First-principles data

According to r2SCAN+SOC, the Nb2WSi2(100) surface (No. 127) (6.6 Å thick film) has an E_vac − E_CBM of 4.35 eV.
According to DFT-r2SCAN, substitutional vanadium on the Zr site in ZrTaC2 (No. 166) (1 in every 8 substituted) has an electronic DOS in a window of about ±0.4 eV centered on the Fermi energy of 0.292 states/eV per atom.
According to SOGGA11, RbNa2Au3Sb2 (R-3m) has a bulk elastic modulus of 23 GPa.
According to DFT-HSE06, a neutral H vacancy (10-fold site) in NaCaLuH6 (P-6) (27-atom cell) has a mean radial displacement of the defect's first coordination shell (positive outward) of -0.011 Å and a largest displacement of a host atom of 0.052 Å.
At the HISS level, the (010) surface of K2CuNbSe4 (Fddd) (6.7 Å film) shows a calculated E_gap of 2.82 eV.
At the DFT-HSE06 level, V_Cu^× in CaCu2Al (No. 194) (32-atom supercell, elemental reference states) (remark: doubtful: it includes the strain energy of another functional's geometry) shows a formation energy of 0.91 eV.
According to DFT-r2SCAN, Hf_Cr in L12 CrPt3 (No. 221) (1 in every 8 substituted) has an electronic DOS in a window of about ±0.4 eV centered on the Fermi energy of 1.042 states/eV per atom, a spin polarization near the Fermi level of 45.73 %, a total spin moment per cell of 21.38 Bohr magnetons and a maximum spin magnetic moment on a single atom of 3.291 Bohr magnetons.
According to DFT (LDA), a neutral Cr-on-Li antisite in a sheet of LiCrBr4 (36-atom cell) has a total spin moment per cell of 23 Bohr magnetons and a maximum spin magnetic moment on a single atom of 3.606 Bohr magnetons.
At the rev-vdW-DF2 level, V_Sr^× (next to 12 Al, 3 Ca and 1 Sr) in Sr3CaAl8 (No. 8) (supercell of 36 atoms) shows an electronic DOS in a window of about ±0.4 eV centered on the Fermi energy of 0.500 states/eV per atom.
According to DFT-r2SCAN, the Ir4Rh4Ni(100) surface (No. 139) (8.0 Å thick film) has an average distance from each atom to its closest neighbor of 2.557 Å, a slab thickness d between the centres of the outermost atoms of 6.585 Å and a min. internuclear distance of 2.508 Å.
According to DFT-r2SCAN, a (001) slab of ScZr2Fe (~8 Å thick, indexed on the ordered crystal's axes, outermost Fe replaced by Mn) has a calculated E_gap of 0.00 eV.
At the DFT-HSE06 level, a (100) film of YMn2GeSi (about 8 Å thick) (remark: doubtful) shows a work function of 4.20 eV.
At the DFT-HSE06 level, Y2RuNi (No. 123) (remark: doubtful: it includes the strain energy of another functional's geometry) shows an E_form of -0.46 eV per atom.
According to r2SCAN+D3(BJ), La3SnO2 (No. 139) has an electronic DOS in a window of about ±0.4 eV centered on the Fermi energy of 0.395 states/eV per atom.
As measured, undoped CuGaO2 (R-3m) has a band gap of 2.55 eV (powder, optical absorption). According to B3PW91, Te_Cu in delafossite CuGaO2 (No. 166) (with 14.3% tellurium) has a calculated max. energy gap near E_F of 0.750 eV, a calculated HOMO-LUMO energy gap ΔE_HL of 0.000 eV, a total spin moment per cell of 0.994 Bohr magnetons and a maximum spin magnetic moment on a single atom of 0.280 Bohr magnetons.
According to DFT-PBEsol, Ag2HgGeSe2Te2 (No. 42) has a frequency of the lowest Γ-point optical mode (negative values denote imaginary frequencies) of 14.01 1/cm.